orthorhombic silver indium diselenide was studied in PET-OMat-S (machine-learned potential), where its volume per atom equals 29.0 Å³ per atom. As measured, AgInSe2 (I-42d) has a volume of 27.27 Å³/atom (diffraction).
the Al5Co6Ti (010) surface (Cmmm, #65) (12.0-Å-thick slab) was studied in PBEsol, where its surface energy σ equals 2.20 J m-2.